Calculated properties

1. HgCdSTe in P3m1, no. 156, (0001) in-plane biaxial strain of +2%: PET-OMat-S (machine-learned potential) energy difference ΔE with respect to the unstrained lattice 4.870 meV atom⁻¹, mean biaxial stress (tension positive) 1.226 GPa
2. TiSeTe, sheet, lattice parameters set to HfSeTe values: GGA-PBEsol (remark: doubtful) WF 5.01 eV
3. ZnCdSeTe in P3m1, no. 156: GGA-PBEsol calculated band gap Eg 0.51 eV
4. Ga2NP in P-3m1: r²SCAN (remark: doubtful: it includes the strain energy of another functional's geometry) formation enthalpy 0.32 eV/atom
5. Zn₂STe in P3m1, no. 156: Stillinger-Weber (force field) G_VRH 36.46 GPa, polycrystalline Young's modulus (Hill) 96.98 GPa, elastic modulus C11 173.4 GPa, elastic modulus C12 87.75 GPa, elastic modulus C13 58.42 GPa, elastic modulus C33 123.1 GPa
6. Sn₄Ag₃Au in C2/m, no. 12: GGA-PBE formation enthalpy -0.04 eV/atom
7. Pd₄Pt in R3̄m, no. 166, uniaxially strained by -1% along [0001]: EAM (force field) energy difference ΔE with respect to the unstrained lattice 1.047 meV atom⁻¹, tension-positive uniaxial stress -2.248 GPa
8. WTiSi₄ in Amm2, no. 38: GGA-PBE mass per unit volume 6.719 g/cm³, nearest-neighbor distance averaged over all atoms 2.570 Å, a-axis length 3.895 Å, b 3.382 Å, cell length c 12.91 Å, average W-site bond length (10 nearest neighbors) 2.638 Å
9. Cu₂NiCo in P4mm, no. 99: PET-OMat-S (machine-learned potential) formation enthalpy 0.04 eV/atom
10. CrN (chromium nitride) in I4/mmm, no. 139: LDA (remark: doubtful) DOS within ~0.4 eV of EF 0.784 states/eV per atom
11. cubic cesium lead iodide: SCAN average electron effective mass 0.17 m_0
12. BiBr₃ (bismuth bromide) in P6₃22, no. 182: LDA volume 31.7 Å3/atom; vs measured: BiBr3 (C2/m): volume 36.37 Å³/atom (diffraction)
13. Hf3TiO8 in P-4m2, at 12 GPa: GW (G0W0 from PBE) calculated smallest direct gap 4.080 eV
14. corundum-type indium oxide: GGA-PBEsol (remark: doubtful) hole effective mass (harmonic mean over directions) 1.601 m_0
15. Cd₇S₃Se₂Te₂ in Imm2, no. 44, (010) in-plane biaxial strain of +0.5%: GGA-PBE distance from sulfur to the furthest atom in its first coordination sphere 2.625 Å, relative change in the (010) interplanar spacing -0.448 %
16. Zn₂La in P6/mmm, no. 191, +0.75% shear, axes [11̄00] and [0001]: PET-OMat-S (machine-learned potential) energy difference ΔE with respect to the unstrained lattice 0.042 meV atom⁻¹, tangential stress 0.082 GPa